Computed values

Formula & Space group & System & Method & Result & lab value \\
\hline
Al$_{2}$Ga & P$\bar{3}$m1, #164 & +2.4% biaxial strain in the (0001) plane & PBEsol & unit-cell parameter a 2.933 Å & - \\
NbTaPdSe$_{6}$ & Cm, #8 & -0.75% biaxial strain in the (001) plane & r²SCAN+rVV10 & unit-cell parameter a 12.52 Å; lattice parameter b 3.357 Å; unit cell dimension c 10.49 Å; mass per unit volume 7.172 g/cm³; average nearest-neighbor distance 2.526 Å; minimum first-shell distance around Ta 2.595 Å & - \\
Sn$_{2}$TiS$_{2}$Se$_{4}$ & P3m1, #156 & -1% uniaxial strain along [11-20] & PBE+D3(BJ) & unit-cell parameter a 3.671 Å; unit cell dimension c 17.78 Å; mass per unit volume 5.357 g/cm³; average nearest-neighbor distance 2.612 Å; minimum first-shell distance around S 2.577 Å; largest S–ligand distance in the first coordination shell 2.591 Å & - \\
alpha-caesium chloride & - & at 0.5 GPa & PBEsol & unit-cell parameter a 4.037 Å; mass per unit volume 4.249 g/cm³; average nearest-neighbor distance 3.496 Å; minimum first-shell distance around Cl 3.496 Å; largest Cl–ligand distance in the first coordination shell 3.496 Å; relative volume variation -2.500 % & CsCl (CsCl type, Pm-3m) at ambient pressure: a = 4.11 Å (form stable below 445 C); CsCl (cubic, Pm-3m) at ambient pressure: density = 3.97 g/cm³ \\
MgCd3MnO6 & R-3c & - & PBE+U & unit-cell parameter a 9.615 Å; unit cell dimension c 10.60 Å & - \\
olivine lithium ferrophosphate & - & +0.5% biaxial strain in the (001) plane & PBEsol & unit-cell parameter a 10.28 Å; lattice parameter b 5.994 Å; unit cell dimension c 4.665 Å; mass per unit volume 3.644 g/cm³; average nearest-neighbor distance 1.697 Å; minimum first-shell distance around Li 2.082 Å & LiFePO4 (Pnma): a = 10.336, b = 6.007, c = 4.695 Å (powder X-ray diffraction, on the paper's own axes); unstrained LiFePO4 (olivine, Pnma): density = 3.6 g/cm³ (theoretical density) \\
CuNi3Zn4 & I4/mmm & -0.8% biaxial strain in the (001) plane & r2SCAN & unit-cell parameter a 5.266 Å; unit cell dimension c 6.796 Å; mass per unit volume 8.832 g/cm³; average nearest-neighbor distance 2.520 Å; minimum first-shell distance around Cu 2.520 Å; largest Cu–ligand distance in the first coordination shell 2.633 Å & - \\
BiNaO$_{2}$ & C2/c, #15 & - & PBE & unit-cell parameter a 7.352 Å; lattice parameter b 7.307 Å; unit cell dimension c 5.982 Å; mass per unit volume 6.818 g/cm³; average nearest-neighbor distance 2.219 Å; conventional unit cell angle β 126.9 degrees & a = 7.392, b = 7.255, c = 5.882 Å (diffraction, on the paper's own axes) \\